formula	symmetry	theory	electronic permittivity by r2SCAN	experimental value
KNaCuAsO4	I-4	r²SCAN	3.36	-
tetragonal Al2AgLiTe4	I-4, no. 82	r²SCAN	6.55	-
hexagonal SnNaN	P6_3mc, no. 186	r²SCAN	7.44	-
tetragonal copper aluminum disulfide	P-4m2, no. 115	r²SCAN	5.93	-
aragonite CaCO3	Pnma	r²SCAN	2.76	CaCO3 (R-3c): electronic permittivity 2.63 (in the basal plane, infrared reflectance)
dolomite calcium magnesium carbonate	-	r²SCAN	2.66	-
monoclinic vanadium pentoxide	Cc, no. 9	r²SCAN	5.34	V2O5 (Pmmn): electronic permittivity 4
tetragonal BeCdTe2	P-4m2, no. 115	r²SCAN	7.30	-